Calculated properties

* HgPbS (Pmn21): DFT (r2SCAN) (remark: without LO-TO splitting) maximum zone-center phonon frequency (no LO-TO splitting) 222 cm^-1
* K2Te5 (C2/m): DFT (LDA) (remark: without LO-TO splitting) maximum zone-center phonon frequency (no LO-TO splitting) 140 cm^-1
* Ca2CuPtN (P4/mmm): PET-OMat-S (machine-learned potential) (remark: without LO-TO splitting) maximum zone-center phonon frequency (no LO-TO splitting) 693 cm^-1
* Mg2Sc2Ag3Zn (P-4m2): PET-OMat-S (machine-learned potential) (remark: without LO-TO splitting) maximum zone-center phonon frequency (no LO-TO splitting) 235 cm^-1
* MgLaScCd (F-43m), +1% uniaxial strain along [100]: SevenNet-0 (machine-learned potential) (remark: without LO-TO splitting) maximum zone-center phonon frequency (no LO-TO splitting) 154 cm^-1
* CdAgCl3 (P-31m), on the lattice of MgAgCl3: DFT (r2SCAN) (remark: without LO-TO splitting) maximum zone-center phonon frequency (no LO-TO splitting) 264 cm^-1
* CuGa3P2Se2 (P-4m2): AM05 (remark: without LO-TO splitting) maximum zone-center phonon frequency (no LO-TO splitting) 362 cm^-1
* SnS2 (Fd-3m), +3.6% shear strain between [001] and [110]: DFT-PBEsol (remark: without LO-TO splitting) maximum zone-center phonon frequency (no LO-TO splitting) 321 cm^-1 [experiment: unstrained SnS2 (P-3m1): highest zone-centre phonon 339 cm⁻¹ (single crystal, room-temperature far-infrared reflectivity)]